| Formula | Space group | System | Theory | Remark | Result | lab value |
|---|---|---|---|---|---|---|
| B2 LuZn | Pm-3m | - | r2SCAN meta-GGA | without LO-TO splitting | ω_max(Γ) 144 cm⁻¹ | - |
| HgZnSTe | I212121 | +0.75% uniaxial strain along [001] | DFT-LDA | - | volume 25.7 Å³/atom | - |
| PtNiCuAl3 | P4mm | - | r2SCAN meta-GGA | - | lowest Γ-point phonon frequency excluding acoustic modes (imaginary reported as negative) 90.30 cm⁻¹ | - |
| Fe3PdC | Pm-3m | - | HSE12 | - | total magnetic moment per atom 2.02 μB per atom | - |
| BiSc2AlN4 | Pmmm | - | r2SCAN+SOC | - | ΔEf -0.97 eV atom⁻¹ | - |
| Zr2CuSn | P4/mmm | - | LAK | - | calculated Eg 0.00 eV | - |
| AgScMnCl6 | P312 | - | DFT (PBEsol) | - | elastic Debye temperature θD 218.2 K | - |
| Ti2VC2Si | P3m1 | - | PET-MAD-S 1.6 (machine-learned potential) | - | bulk modulus B 183 GPa | - |
| Cs2AgCl7 | I4/mmm | ε = +2.4% along [001], all other strain components zero | DD-RSH-CAM | - | calculated Eg 2.61 eV | - |
| TiAl3-type Pd3In | I4/mmm | - | PET-OMat-S (machine-learned potential) | without LO-TO splitting | ω_max(Γ) 190 cm⁻¹ | - |
| Ba3Sr | I4/mmm | - | DFT (PBEsol) | - | basal-plane resistivity due to electron-phonon scattering at 300 K 77.39 μΩ-cm; phonon-limited electrical resistivity ρc at 300 K 74.27 μΩ-cm; electron-phonon interaction constant lambda 0.344; mean free path of electrons at 300 K 4.592 nm | - |
| Hf2S | P6_3/mmc | - | GW (G0W0 from PBEsol) | doubtful | N(E) within ~0.2 eV of EF 0.389 states/eV per atom | - |
| CdZn5Te6 | R3m | - | optB86b-vdW | - | ΔEf -0.39 eV atom⁻¹ | - |
| BeZn2STe2 | P63mc | - | PET-OMat-S+D3(BJ) (machine-learned potential) | - | stiffness matrix element C44 22.57 GPa; Hill-averaged Poisson ratio 0.289; longitudinal wave velocity of the polycrystalline aggregate 4.338 km/s; isotropic aggregate VS 2.361 km/s; elastic Debye temperature θD 275.4 K | - |
| Ta2Ru | P4/mmm | - | WC | - | N(E) within ~0.2 eV of EF 0.835 states/eV per atom; relative energy E_rel (reference: I4/mmm structure) 18.25 meV atom⁻¹ | - |
| TaTi3Au2 | Amm2 | - | DFT (PBEsol) | - | ΔEf -0.28 eV atom⁻¹ | - |
| gray tin (Sn) | - | - | r2SCAN meta-GGA | - | average lattice thermal conductivity at 300 K 23.75 W/(m·K); average lattice thermal conductivity of the isotopically pure crystal at 300 K 25.18 W/(m·K) | Sn (white, tetragonal, I41/amd): thermal conductivity 63 W/(m K) (293 K) |
| BaSr3O4 | Pm-3m | -1% biaxial strain in the (001) plane | HSE06 hybrid DFT | - | density 5.357 g/cm3; average distance from each atom to its closest neighbor 2.605 angstrom; shortest bond length from Sr to its first coordination sphere 2.605 angstrom; d_max from Sr to its first coordination shell 2.649 angstrom; εzz (z normal to the (001) plane) 0.663 % | - |
| Ag2Au2SnPbO4 | C2 | -0.5% biaxial strain in the (001) plane | DFT (PBEsol) | - | lowest Γ-point phonon frequency excluding acoustic modes (imaginary reported as negative) 25.72 cm⁻¹ | - |
| Nowotny–Juza LiZnP | - | - | rVV10 | - | volume 16.1 Å³/atom | volume 16.08 Å³/atom (diffraction) |
| CoNiAu2Sn8 | I4/mmm | - | r2SCAN meta-GGA | - | calculated Eg 0.00 eV | - |
| half-Heusler TiCoSb | - | +2.4% biaxial strain parallel to (001) | DFT (PBEsol) | - | lowest Γ-point phonon frequency excluding acoustic modes (imaginary reported as negative) 213.4 cm⁻¹; average lattice thermal conductivity at 300 K 19.50 W/(m·K); κL perpendicular to c at 300 K 18.55 W/(m·K); lattice thermal conductivity κL along c at 300 K 21.39 W/(m·K); average lattice thermal conductivity of the isotopically pure crystal at 300 K 20.02 W/(m·K) | unstrained TiCoSb (F-43m): thermal conductivity 19 W/(m K) (polycrystal, 295 K), thermal conductivity 24 W/(m K) (polycrystal, 300 K, measured total) |
| SrAs2Sc2O7 | R32 | - | HSE06+BSE | - | Eb (lowest direct exciton) 1.158 eV; optical gap (lowest bright exciton) 4.406 eV; refractive index at λ = 589 nm from the Bethe–Salpeter equation 1.919 | - |
| ScAl3N4 | P3m1 | +1% biaxial strain parallel to (0001) | r2SCAN+rVV10 | - | elastic strain energy 2.470 meV atom⁻¹; mean in-plane stress (negative in compression) 3.494 GPa | - |
| Ca3Ga2Sb4 | C2/c | - | r2SCAN+SOC | - | volume 29.8 Å³/atom | - |
| SrAgZnGa | Cm | - | HSE06 hybrid DFT | - | volume 24.5 Å³/atom | - |
| AgZnVS2O2 | C2 | - | BLYP | - | effective mass of electrons 1.16 m_e | - |
| B8 BaO | - | - | DFT (PBEsol) | doubtful: two programs disagree under PBEsol | lattice thermal conductivity κL along c at 300 K 4.821 W/(m·K) | BaO (Fm-3m): thermal conductivity 3 W/(m K) (ceramic, 298 K) |
| Rb2K3AgO2Te | Pmm2 | +1% biaxial strain in the (100) plane | r2SCAN meta-GGA | - | total (electronic + ionic) dielectric constant 7.2 | - |
| LaScPt2Zn | I-4m2 | -3% biaxial strain parallel to (001) | r2SCAN meta-GGA | - | N(E) within ~0.2 eV of EF 0.624 states/eV per atom; elastic strain energy 15.84 meV atom⁻¹; mean in-plane stress (negative in compression) -4.325 GPa | - |
| CsVOBr2Cl2 | C2 | - | r2SCAN meta-GGA | doubtful | total (electronic + ionic) dielectric constant 6.2 | - |
| Ba2Li3Al | Cm | keeping the Ba2Zn3Al lattice | DFT (PBEsol) | doubtful | bulk resistivity at room temperature 176.2 μΩ-cm | - |